Calculated properties

GGA-PBEsol gives ZrHf2Nb2N5 in Imm2 a cell volume per atom of 11.1 Å³/atom.
HSE06@PBE predicts that W3MoO12 in P4 (-1.5% biaxial strain in the (001) plane, other dimensions held) has a calculated Eg of 2.49 eV.
MACE-MPA-0 (machine-learned potential) gives PbScO₃ in Pm3̄m, cubic a Debye temperature (elastic) of 345.2 K.
PW91 predicts that SrAl2TiO6 in R32 (at 7.5 GPa) (remark: doubtful) has a conduction-band effective mass of 1.92 mₑ.
PBE+U gives KLiFeO₂ in Cccm, orthorhombic a cell volume per atom of 13.8 Å³/atom.
GGA-PBEsol predicts that HfSi₄C₅ in R3m, rhombohedral has a heat of formation of -0.14 eV per atom.
rev-vdW-DF2 gives an atomically thin sheet of GeSb₂Se₂Te₂ (remark: doubtful) an IP of 5.95 eV.
PET-MAD-S 1.6+D3(BJ) (machine-learned potential) gives WMoTe₄ in P6̄m2, hexagonal an elastic constant C44 of 7.45 GPa and a Voigt-Reuss-Hill Poisson ratio ν_VRH of 0.252.
GFN1-xTB (tight binding) gives WMo₃S₃Se₅ in P3m1, trigonal (-3% biaxial strain in the (0001) plane) (remark: doubtful: it relaxed to a cell whose proportions differ from the given one's by over 8%) a cell volume per atom of 17.8 Å³/atom.
GGA-PBEsol gives argutite (germanium(IV) oxide) a conduction-band effective mass of 0.23 mₑ.
PBE+D3(BJ) gives InGaSe2 in P63mc (-1.5% biaxial strain in the (0001) plane, other dimensions held) an E_strained − E_unstrained of 4.227 meV/atom and an avg. in-plane stress (+ = tension) of -1.578 GPa.
rev-vdW-DF2 gives Al3B5N8 in Pmm2 (at 2 GPa) a cell volume per atom of 9.8 Å³/atom.
HSE06@PBE predicts that an atomically thin sheet of indium(II) selenide has an E_vac − E_CBM of 3.55 eV.
PBE+D3(BJ) predicts that Cs₂Pb₂Cl₃Br₃ in P4̄m2, tetragonal (at 1 GPa) has an orientationally averaged effective hole mass (harmonic average) of 0.143 mₑ.
GGA-PBEsol gives Li₅SbO₅ in C2/m, monoclinic (+1.5% uniaxial strain along [001]) (remark: without LO-TO splitting) a highest phonon wavenumber at q = 0 (without LO–TO splitting) of 690 cm⁻¹.
SevenNet-l3i5 (machine-learned potential) predicts that InGaNAs in P3m1 has a heat of formation of -0.07 eV per atom.
In experiments on Si3N4 (P31c), the formation enthalpy is -828.7 kJ/mol (powder, 298.15 K, fluorine combustion calorimetry). PET-MAD-S 1.6+D3(BJ) (machine-learned potential) predicts that α-trisilicon tetranitride has a heat of formation of -1.36 eV per atom.
MS2 predicts that AgBi₂S₃Br in P2₁/m, monoclinic (+2.4% uniaxial strain along [100], other dimensions held) (remark: doubtful) has an orientationally averaged effective hole mass (harmonic average) of 0.533 mₑ.
RPBE predicts that BaCdSbF in P4/nmm (on the lattice of BaCdAsF) has a calculated Eg of 0.50 eV.
MEAM (force field) predicts that MnCo in P6̄m2, hexagonal (-3% uniaxial strain along [0001]) has a cell volume per atom of 11.4 Å³/atom.
GGA-PBEsol gives La₂PdCoSi₄ in Amm2, orthorhombic (at 8 GPa) a lattice parameter along the a axis of 6.379 Å, a length of lattice vector b of 3.875 Å, a unit cell dimension c of 11.13 Å, a crystal density of 6.705 g cm⁻³, a mean nearest-neighbor separation of 2.476 Å and a minimum first-shell distance around Pd of 2.404 Å.
GGA-PBE gives Pd5TlAs in P4/mmm (+2% uniaxial strain along [100]) a density of states within about 0.2 eV of the Fermi energy of 0.166 states/eV per atom.
GGA-PBEsol gives stannite-type Cu₂CdSiTe₄ (at 4 GPa) (remark: without LO-TO splitting) a highest phonon wavenumber at q = 0 (without LO–TO splitting) of 381 cm⁻¹.
GGA-PBEsol gives silicon(IV) oxide in Ima2, orthorhombic (+0.75% biaxial strain in the (100) plane) (remark: doubtful) an orientationally averaged effective hole mass (harmonic average) of 4.421 mₑ.
r²SCAN+D3(BJ) predicts that Sr₂ScTaO₆ in C2/c, monoclinic has a lowest q = 0 optical phonon frequency ν_opt (minus sign if imaginary) of -57.71 cm⁻¹.
LDA gives NiSbS₂Te₂ in P6̄m2, hexagonal a density of states within about 0.2 eV of the Fermi energy of 0.521 states/eV per atom.
GGA-PBEsol predicts that GeSb2S4 in I-4m2 has a heat of formation of -0.21 eV per atom.
Experiment gives CaMg2 (P63/mmc) a formation enthalpy of -40.2 kJ/mol (Laves phase, 298 K, Sn solution calorimetry). r²SCAN gives hexagonal Laves phase CaMg₂ a heat of formation of -0.12 eV per atom.
MACE-MPA-0 (machine-learned potential) predicts that TiCrO₄ in Pmn2₁, orthorhombic (+1.5% shear strain between [010] and [001]) has an E_strained − E_unstrained of 0.455 meV/atom and a τ of 0.846 GPa.
vdW-DF-C09 gives La₂Ag₃Ni₃Al₄ in Amm2, orthorhombic a heat of formation of -0.36 eV per atom.
GGA-PBEsol predicts that PdZn in Pm-3m (on the lattice of AuZn) (remark: without LO-TO splitting) has a highest phonon wavenumber at q = 0 (without LO–TO splitting) of 151 cm⁻¹.
GGA-PBEsol gives VTiCN in R3m, rhombohedral (+2% uniaxial strain along [1-100]) an average strain perpendicular to the loading direction of -0.437 %.